When tetragonal BaO2 in I4/mmm (-2% uniaxial strain along [100]) is calculated with GGA-PBEsol, the calculated band gap is 2.08 eV.

When Y2FeNi in No. 123 is calculated with GGA-PBEsol, the calculated band gap is 0.00 eV.

When Ge2Sn3 in No. 160 is calculated with HSE, the calculated band gap is 0.00 eV.

When Rb3K3Hg3Te2Se in No. 44 is calculated with HSE, the calculated band gap is 2.46 eV.

We ran r²SCAN on SrNbNO2 in No. 99 and found that its calculated band gap is 1.92 eV. When SrNbNO2 (perovskite, I4/mcm) is measured, the band gap is 1.8 eV (powder, UV-vis diffuse reflectance spectroscopy).

We ran WC on Mo2PtNi in I4/mmm and found that its calculated band gap is 0.00 eV.

When Hf2TaMo3 in No. 99 is calculated with HSE, the calculated band gap is 0.00 eV.

We ran TPSS on Cs2LiInCl6 in No. 225 (at p = 1 GPa) and found that its calculated band gap is 3.09 eV.

We ran MS-PBEl on MgCu2SnS4 in No. 111 and found that its calculated band gap is 0.23 eV. Experiment gives MgCu2SnS4 (I-42m) a band gap of 1.6 eV.

We ran HSE on Sr2AgMg in No. 123 and found that its calculated band gap is 0.00 eV.

We ran DFT-LDA on TaSi2 in No. 129 (in the unit cell of TaGe2) and found that its calculated band gap is 0.00 eV. In the lab, unstrained TaSi2 (P6222) shows a band gap of 0 eV (a metal, no gap).

We ran evGW0@r2SCAN on NaAlSbH in P63mc (on the lattice of NaAlAsH) and found that its calculated band gap is 2.10 eV.